Computed values

Q: What does a learned potential, on a structure that the potential relaxed and DFT didn't give for Zn8CuNi9CsTe2 [I-4m2]?
A: The volume after relaxation with a machine-learning interatomic potential instead of DFT is 15.09 Å3/atom, the ΔEf with both energy and relaxation from an ML potential instead of DFT is -0.309 eV per atom and the energy relative to competing phases from a machine-learning potential, on a geometry optimized with the potential but not with DFT is 59 meV per atom.

Q: What does r2SCAN0 give for PbZn6Pd7F42 (lead zinc palladium fluoride) [R-3]?
A: The theoretical density is 5.10 g/cm³ and the signed distance to the hull of all other phases (positive above) is 17 meV per atom.

Task: estimate the r2SCAN result for ZnIr2S4 (zinc iridium sulfide) [Fd-3m].
Answer: ΔHf -0.64 eV per atom

Q: What does HSE06 give for Ga2ZnCuSi3BN8 [Pc]?
A: The calculated electronic band gap is 3.57 eV.

Task: estimate the r2SCAN result for the (010) surface plane of Mg2GeSiN4 [Pc].
Answer: r²SCAN adsorption energy E_ads of molecularly adsorbed CH4 -0.24 eV

Q: What does r2SCAN+rVV10 give for Ca2Bi12Se21 (calcium bismuth selenide) [R-3]?
A: The total magnetic moment per atom is 0.00 μB per atom.

Q: What does r2SCAN+U+rVV10 give for the (310) surface plane of Cu3O4 (copper oxide) [C2/m]?
A: The surface energy σ is 0.77 J m⁻².

Task: estimate the r2SCAN result for PdNb9S16 [P-3m1] (remark: the magnetic order is undecided).
Answer: total magnetic moment per atom 0.00 μB per atom

Q: What does r2SCAN give for the (100) surface plane of SrLiNaGeO4 [I-4]?
A: The r²SCAN adsorption energy E_ads of molecularly adsorbed H2 is -0.11 eV.

Q: What does HSE06 give for Na5Mo2O8(OH)·H2O [P2_1/m]?
A: The total magnetic moment per atom is 0.00 μB per atom.

Task: estimate the r2SCAN+rVV10 result for the (150) surface plane of thorium monosilicide [Cmcm].
Answer: surface energy σ 1.49 J m⁻²

As measured, BiCuOS (P4/nmm) has a band gap of 1.07 eV (approximate) and a band gap of 1.1 eV (tetragonal ZrCuSiAs type, powder, 300 K, UV-Vis diffuse reflectance).
Task: estimate the HSE06 result for bismuth copper oxysulfide [P4/nmm].
Answer: calculated direct band gap 1.65 eV and calculated Eg^SOC 1.06 eV

Experiment gives GaTe (C2/m) a bulk modulus of 30 GPa (lattice constants under pressure).
Q: What does r2SCAN give for gallium(II) telluride [R3m]?
A: The bulk modulus K is 18 GPa.

Q: What does G0W0@r2SCAN (with r2SCAN's spin-orbit coupling added) give for Be2GeSiN4 [Pmn2_1]?
A: The calculated min. direct gap (G0W0, incl. SOC) is 6.50 eV and the calculated ΔEg (direct minus fundamental, SOC-corrected G0W0) is 0.00 eV.

Task: estimate the r2SCAN result for DyPdIn [P-62m].
Answer: modulus of elasticity in shear 27 GPa and Young's modulus 73 GPa

Task: estimate the r2SCAN+rVV10 result for SnIn8Hg2Se3S13 [R3m].
Answer: ΔHf -0.66 eV per atom

Q: What does r2SCAN give for La3Bi5O12 (lanthanum bismuth oxide) [C2/m]?
A: The ΔHf is -2.20 eV per atom.

Q: What does r2SCAN give for KSc4Zr3N8 [R-3m]?
A: The theoretical density is 5.02 g/cm³, the signed distance to the hull of all other phases (positive above) is 15 meV per atom, the atomization energy per atom is 6.44 eV per atom and the total DOS at the Fermi energy is 0.07 per eV per atom.

Q: What does r2SCAN give for Zr4O6(OH)4·H2O [Cc]?
A: The ΔHf is -2.54 eV per atom.

Task: estimate the r2SCAN result for Ta2Te [P4/nmm].
Answer: ΔHf -0.25 eV per atom

Task: estimate the r2SCAN+rVV10 result for Zn2InGa2As3Te2 [C2].
Answer: theoretical density 5.58 g/cm³, signed distance to the hull of all other phases (positive above) 41 meV per atom and atomization energy per atom 3.05 eV per atom

Task: estimate the r2SCAN+rVV10 result for the Cs-Ti-W-In compound CsTi4W6In4 [P4/mmm].
Answer: average volume per atom 22.0 Å3/atom

Q: What does HSE06 give for CaY8PtTe8 (calcium yttrium platinum telluride) [R-3]?
A: The calculated electronic band gap is 0.00 eV.

Task: estimate the r2SCAN0 result for Ba7Ca8CdO16 (barium calcium cadmium oxide) [Pmn2_1].
Answer: total magnetic moment per atom 0.00 μB per atom